First-principles data

At the HSE06 level, La3CuPbS7 [P63] shows a density ρ of 5.287 g/cm³, a mean nearest-neighbour (NN) spacing of 2.494 angstrom, a cell parameter a of 10.28 angstrom, a lattice parameter c of 6.260 angstrom and a mean Pb-site bond distance (CN = 4) of 2.477 angstrom.

According to PBEsol, NiCo5Si6 [C2/m, No. 12] has an electronic DOS in a window of about ±0.4 eV centered on the Fermi energy of 0.673 states/eV per atom, an electron spin polarization in an energy window around EF of -14.47 % and a maximum site-projected spin moment of 0.368 μB.

According to TM, VP4 [C2/c] (+0.5% biaxial strain in the (100) plane) has an electronic DOS in a window of about ±0.2 eV centered on the Fermi energy of 0.479 states/eV per atom.

At the B3PW91 level, RbKAg2Te2 [P-3m1] shows a calculated Eg of 1.66 eV.

According to EAM (force field), Ni5Pt [P-62m, No. 189] has a V/N of 11.2 Å^3/atom.

At the HISS level, TlNiTe [C2/m, No. 12] (on the lattice of NiTlSe) shows a calculated Eg of 0.00 eV.

According to r2SCAN, VRe3S4Te4 [R3m, No. 160] has a density ρ of 7.954 g/cm³, a mean nearest-neighbour (NN) spacing of 2.461 angstrom, a cell parameter a of 7.063 angstrom, a lattice parameter c of 18.10 angstrom and a mean V-site bond distance (CN = 6) of 2.513 angstrom.

At the MACE-MPA-0 (machine-learned potential) level, IrCo3Fe2Ti6 [I4mm, No. 107] (-1.5% biaxial strain in the (110) plane) shows a V/N of 13.4 Å^3/atom.

At the HSE06 level, Zr5Si2C3 [R-3m, No. 166] shows a formation energy of -0.93 eV per atom.

As measured, unstrained Ni (Fm-3m) has an ordered moment of 0.6 μB (for Ni, reduced to saturation at 0 K). At the r2SCAN+SOC level, Ni (+1.5% uniaxial strain along [111]) shows an electronic DOS in a window of about ±0.2 eV centered on the Fermi energy of 1.300 states/eV per atom, a maximum site-projected spin moment of 0.738 μB and a magnitude of the largest atomic orbital magnetic moment of 0.049 μB.

At the r2SCAN level, BiSn4Nb4Sb3 [I4mm, No. 107] shows a V/N of 22.2 Å^3/atom.

According to r2SCAN, Ag2SrGeS2Se2 [C2, No. 5] has a V/N of 24.2 Å^3/atom.